Simulation summary

formula; space group; case; lab value; method; remark; heat of formation [eV atom⁻¹]
Sr2RhIrSi2; P-4m2, tetragonal; -; -; r²SCAN+rVV10; -; -0.82
MoSe1.273Te0.727; R3m, rhombohedral; randomly substituted solid solution; -; r²SCAN+rVV10; -; -0.58
Sc2GeI2; R-3m, rhombohedral; -; -; r²SCAN+rVV10; -; -1.26
enargite-type copper selenophosphate; -; -; -; r2SCAN; -; -0.21
Nb0.5Ta0.5As; I41md; random alloy; -; r2SCAN; -; -0.72
Ta0.222Cr0.778Si2; P6_222, hexagonal; randomly substituted solid solution; -; r2SCAN; -; -0.23
half-Heusler YbPtBi; -; -; -; r²SCAN+rVV10; -; -0.96
Bi0.5Sb0.5O2; C2/c; random alloy; -; r2SCAN; -; -1.30
AgIn0.125Ga0.875Se2; I-42d, tetragonal; randomly substituted solid solution; -; r²SCAN+rVV10; -; -0.51
Hf0.857Mo0.143S2; P-3m1, trigonal; randomly substituted solid solution; -; r²SCAN+rVV10; -; -1.62
GaSb0.378P0.622; F-43m, cubic; randomly substituted solid solution; -; r²SCAN+rVV10; -; -0.34
Y2Mn2Si2C; C2/m, monoclinic; -; -; r2SCAN; -; -0.65
Pt0.25Rh0.75; Fm-3m, cubic; randomly substituted solid solution; -; r2SCAN; -; -0.02
La0.5Y0.5VO4; I4_1/amd, tetragonal; randomly substituted solid solution; -; r2SCAN; -; -3.28
Cd0.9Mg0.1CN2; R-3m, rhombohedral; randomly substituted solid solution; -; r2SCAN; -; -0.09
IrAs2.25Sb0.75; Im-3, cubic; randomly substituted solid solution; -; r2SCAN; -; -0.42
monoclinic bismuth scandate; -; -; -; r2SCAN; -; -2.54
MgZnSe2; Pmn2_1, orthorhombic; -; -; r²SCAN+rVV10; -; -1.13
Ni3Ge0.75Fe0.25; Pm-3m, cubic; randomly substituted solid solution; -; r2SCAN; -; -0.20
Ni0.333Ca0.667Nb2O6; Pbcn, orthorhombic; randomly substituted solid solution; -; r²SCAN+U; -; -3.02
MgCdGe2As4; I-4, tetragonal; -; -; r²SCAN+rVV10; -; -0.24
calcium metavanadate; C2/m, monoclinic; -; formation enthalpy = -2329.3 kJ/mol (single crystal, 298 K); r2SCAN; -; -2.82
MoTe2; P21/m; -; formation enthalpy = -84 kJ/mol (powder, 298.15 K, quoted from O'Hare and Hope); r²SCAN+rVV10; -; -0.29
aluminum monosulfide; R-3m, rhombohedral; -; -; r²SCAN+rVV10; -; -1.00
GdBiSn2O7; Fd-3m, cubic; randomly substituted solid solution; -; r2SCAN; The cell didn't keep the structure that is given, since the atoms of one kind of site moved 0.21 Å together, so its values are those of a distorted form; -2.21
Ba6Hf5S16; I4/mmm, tetragonal; -; -; r²SCAN+rVV10; -; -2.17
Pt0.5Pd1.5Al3; P-3m1, trigonal; randomly substituted solid solution; -; r2SCAN; -; -0.87
Zn0.629Ge0.371Te; F-43m; random alloy; -; r²SCAN+rVV10; The cell didn't keep the structure that is given, since its atoms moved up to 1.1 Å from their sites and it was strained by 12%, so its values are those of a distorted form; -0.24
In0.489Al0.511Sb; F-43m, cubic; randomly substituted solid solution; -; r²SCAN+rVV10; -; -0.21
GeAsSe; Pnna, orthorhombic; -; -; r²SCAN+rVV10; -; -0.20
Cd5SeS4; R3m, rhombohedral; -; -; r²SCAN+rVV10; -; -0.77
Cr2VTe4; C2/m, monoclinic; -; -; r2SCAN; -; -0.51